{"compound": "AcCuTeO6", "space_group": "P312", "system": "+3.6% shear strain between [11-20] and [0001]", "method": "AM05", "net magnetization [μB per atom]": 0.22}
{"compound": "NbAlCa2O6", "space_group": "I4/m, No. 87", "method": "HSE06", "calculated E_gap [eV]": 4.96}
{"compound": "Si3SnO6", "space_group": "R-3m", "method": "PBEsol", "θD from elastic constants [K]": 611.7}
{"compound": "SrMgS2O8", "space_group": "R-3", "method": "PBEsol", "polycrystalline shear modulus in the Voigt-Reuss-Hill approximation [GPa]": 37.64, "VRH Young's modulus [GPa]": 93.40, "elastic stiffness coefficient c11 [GPa]": 125.0, "elastic stiffness coefficient c12 [GPa]": 39.53, "elastic stiffness coefficient c13 [GPa]": 37.08}
{"compound": "CuAuSc", "space_group": "Cmcm, No. 63", "method": "PBEsol", "minimum optical phonon frequency ω_min at the Γ point (imaginary modes negative) [1/cm]": 71.83, "electron-phonon coupling parameter": 0.254, "300 K electron mean free path [nm]": 10.17}
{"compound": "CuTi", "space_group": "Pmma, No. 51", "method": "HSE06", "remark": "doubtful: it relaxed to a cell whose proportions differ from the given one's by over 8%", "minimum optical phonon frequency ω_min at the Γ point (imaginary modes negative) [1/cm]": 62.81}
{"compound": "Zn3STe2", "space_group": "P63mc, No. 186", "method": "PET-OMAD-S (machine-learned potential)", "remark": "without LO-TO splitting", "highest phonon wavenumber at q = 0 (without LO–TO splitting) [1/cm]": 314}
{"compound": "perovskite potassium tantalate", "system": "+1% [110] uniaxial strain", "experimental value": "unstrained KTaO3 (Pm-3m): smallest direct gap = 4.35 eV (single crystal, spectroscopic ellipsometry)", "method": "HSE06", "calculated direct gap Eg,dir [eV]": 4.086}
{"compound": "Fe7Al2", "space_group": "P-3m1", "system": "at 9 GPa", "method": "HSE06", "density of states N(E) averaged over approximately EF ± 0.2 eV [states/eV per atom]": 0.281, "spin polarisation near the Fermi level [%]": -7.41, "maximum spin magnetic moment on a single atom [Bohr magnetons]": 2.954}
{"compound": "AlCuTi", "space_group": "Imma, No. 74", "method": "EAM (force field)", "volume [Å^3/atom]": 15.2}
{"compound": "Ga2Al2N2AsSb", "space_group": "Pmm2, No. 25", "method": "HSE06", "formation energy per atom [eV atom⁻¹]": -0.30}
{"compound": "silver aluminum sulfide (AgAlS2)", "space_group": "P3m1, No. 156", "method": "r2SCAN", "formation energy per atom [eV atom⁻¹]": -0.86}
{"compound": "Al6BAs7", "space_group": "R3m, No. 160", "method": "PBEsol", "average electron effective mass [m_e]": 0.10}
{"compound": "K5RbP2", "space_group": "P3m1, No. 156", "method": "Hartree-Fock", "bulk modulus [GPa]": 14}
{"compound": "AuRuTa", "space_group": "I4mm, No. 107", "method": "HSE06", "volume [Å^3/atom]": 16.2}
{"compound": "SnLiRbCl6", "space_group": "P312, No. 149", "system": "+1.6% (0001) biaxial strain", "method": "r2SCAN", "minimum optical phonon frequency ω_min at the Γ point (imaginary modes negative) [1/cm]": 45.15}
{"compound": "AlGa3N3As", "space_group": "P3m1, No. 156", "method": "PBEsol", "minimum optical phonon frequency ω_min at the Γ point (imaginary modes negative) [1/cm]": 49.26}
{"compound": "Cs2SI4Br2", "space_group": "I4/mmm, No. 139", "method": "HISS+SOC", "calculated E_gap [eV]": 1.32}
{"compound": "Cu3Ge", "space_group": "Pm-3m", "method": "vdW-DF3-opt2", "formation energy per atom [eV atom⁻¹]": 0.02}
{"compound": "ZrHf5C", "space_group": "Cm, No. 8", "method": "PET-MAD-S 1.6 (machine-learned potential)", "formation energy per atom [eV atom⁻¹]": -0.28}
{"compound": "GaInSe2I2", "space_group": "Cm, No. 8", "system": "+1.5% (010) biaxial strain", "method": "HSE06+D3(BJ)", "remark": "without LO-TO splitting", "highest phonon wavenumber at q = 0 (without LO–TO splitting) [1/cm]": 269}
{"compound": "Ta4NiIr7", "space_group": "C2/m", "method": "HSE06", "volume [Å^3/atom]": 14.9}
{"compound": "ZnY3", "space_group": "P4/mmm, No. 123", "method": "PBEsol", "room-temperature resistivity [micro-ohm cm]": 59.8}
{"compound": "MoNbS3Se", "space_group": "P3m1, No. 156", "method": "rVV10", "remark": "without LO-TO splitting", "highest phonon wavenumber at q = 0 (without LO–TO splitting) [1/cm]": 397}